Calculated properties

| Compound | Symmetry | Case | Method | Remark | Result | observed |
|---|---|---|---|---|---|---|
| ferric titanate | Cmcm, #63 | (100) biaxial strain, ε_∥ = +3%, ε_⊥ = 0 | rigid-ion Morse (force field) | - | strain-induced change in total energy 21.56 meV/atom; mean in-plane stress (negative in compression) 9.639 GPa | - |
| TiNb2MoN4 | P3m1 | - | rSCAN | - | calculated band-gap energy 0.0 eV | - |
| CaPbZr2O6 | Pmm2 | at 2.5 GPa | GGA-PBE | doubtful | CBM effective mass 0.89 m0 | - |
| Lu2Ge2O5 | P-3m1, #164 | under an applied pressure of 2 GPa | GGA-PBE | - | relative volume variation -7.153 % | - |
| BaSn2Bi2 | P-3m1, #164 | - | DFT-LDA | - | volume per atom 35 Å3/atom | - |
| CoAg | P-6m2, #187 | under uniaxial strain of -1% in the [11-20] direction | GGA-PBE | - | volume per atom 15 Å3/atom | - |
| cubic SrTiO3 | Pm-3m | - | r²SCAN | - | heat of formation -3.5 eV/atom | formation enthalpy = -1672.4 kJ/mol (298 K) |
| AgInSb2 | C2/m | - | PET-OMAD-S (machine-learned potential) | - | heat of formation 0.1 eV/atom | - |
| strontium iron niobate | P4/mmm, #123 | biaxial ε_∥ = +1.5%, (110) plane | MACE-MPA-0 (machine-learned potential) | - | volume per atom 13 Å3/atom | - |
| Ba3ZrTi2O9 | Amm2, #38 | biaxial ε_∥ = +1%, (100) plane | PET-MAD-S 1.6+D3(BJ) (machine-learned potential) | - | volume per atom 14 Å3/atom | - |
| Janus PtSSe | - | biaxial ε_∥ = +0.8%, (0001) plane | PBE+D3(BJ) | doubtful | density of states within about 0.2 eV of the Fermi energy 0.152 states/eV per atom | - |
| ZrTiO4 | P-4m2 | - | PBEsol0 | - | calculated band-gap energy 4.7 eV | ZrTiO4 (alloy, Pbcn): band gap = 3.65 eV (diffuse reflectance at room temperature) |
| InAlO3 | R-3c, #167 | - | PBE+D3 | - | hole effective mass (harmonic mean over directions) 1.826 m0 | - |
| MnCoFe6 | Pmm2, #25 | - | MEAM (force field) | without LO-TO splitting | top zone-centre optical mode 273 cm⁻¹ | - |
| TlGaS2 | I4/mcm | on the lattice of TlGaSe2 | HSE06@PBE | - | calculated E_g (direct) 1.492 eV | unstrained TlGaS2 (monoclinic, C2/c): smallest direct gap = 2.62 eV (single crystal, low temperature, exciton peak plus estimated exciton binding energy, exciton absorption) |
| gallium selenide | P63/mmc, #194 | (11-20) biaxial strain, ε_∥ = +3%, ε_⊥ = 0 | WC+SOC | - | density of states within about 0.2 eV of the Fermi energy 0.323 states/eV per atom | - |
| SrNbAsO6 | P312, #149 | - | GGA-PBE | - | CBM effective mass 0.66 m0 | - |
| PdAuSn8 | C222, #21 | biaxial ε_∥ = +1.6%, (010) plane | GGA-PBEsol | - | volume per atom 24 Å3/atom | - |
| Ag3Au3Sn2 | R-3m, #166 | - | r²SCAN | - | heat of formation 0.0 eV/atom | - |
| Ti4In2CN | P-3m1 | +3% uniaxial strain along [11-20], other dimensions held | GGA-PBEsol | - | mean nearest-neighbour distance 2.314 Å; minimum distance from In to its nearest neighbors 2.994 Å; d_max from In to its first coordination shell 3.187 Å | - |
| Sr2ZrSnO6 | I4/m, #87 | under an applied pressure of 2.5 GPa | GGA-PBEsol | - | unit cell dimension a 5.678 Å; c 8.218 Å; mass per unit volume 6.031 g/cm3; mean nearest-neighbour distance 2.155 Å; average Zr-site bond length (6 nearest neighbors) 2.066 Å | - |
| Mg2CrMoO8 | I-4m2, #119 | - | GGA-PBE | doubtful | volume per atom 12 Å3/atom | - |
| aluminum phosphide | R-3m, #166 | - | GGA-PBEsol | - | bulk modulus K 77 GPa | AlP (F-43m): bulk modulus = 95 GPa |
| Na6Fe2O5 | P42/mnm | - | PBE+U | - | unit cell dimension a 6.181 Å; c 10.91 Å | - |
| ordered Sc0.5In0.5N | P4/mmm, #123 | - | PET-OMat-S+D3(BJ) (machine-learned potential) | - | frequency of the lowest Γ-point optical mode (negative values denote imaginary frequencies) 157.9 cm⁻¹ | - |
| rhombohedral aluminum carbide | - | biaxial ε_∥ = -1.5%, (0001) plane | GGA-PBEsol | without LO-TO splitting | top zone-centre optical mode 854 cm⁻¹ | Al4C3 (R-3m): highest zone-centre phonon = 864 cm⁻¹ (the highest of six Raman-active modes, at room temperature, by Raman spectroscopy, on a powder) |
| CaTiO2Se | P4/mmm, #123 | - | DFT-LDA | - | heat of formation -2.5 eV/atom | - |
| ZrSn3S8 | - | ultrathin sheet, biaxial strain ε_∥ = -1.2% | rSCAN | - | CBM effective mass 0.35 m0 | - |
| LiAg7 | Fm-3m, #225 | under uniaxial strain of -1.6% in the [110] direction | DFT-LDA | - | density of states within about 0.2 eV of the Fermi energy 0.273 states/eV per atom; strain-induced change in total energy 1.720 meV/atom; longitudinal stress in uniaxial tension (+) or compression (−) -1.986 GPa | - |
| ordered AlIn0.5Ga0.5O3 | P-3m1, #164 | under uniaxial strain of +0.75% in the [0001] direction | DFT-LDA | - | strain averaged over the two transverse directions -0.188 % | - |
| BaCaHf2O6 | Pmm2 | - | GGA-PBE | - | heat of formation -3.4 eV/atom | - |
| Y3Sc4N7 | R-3m | R-3m order with 14% unlike pairs | PET-MAD-S 1.6 (machine-learned potential) | - | energy per atom referenced to the R3m atomic arrangement 0.932 meV/atom | - |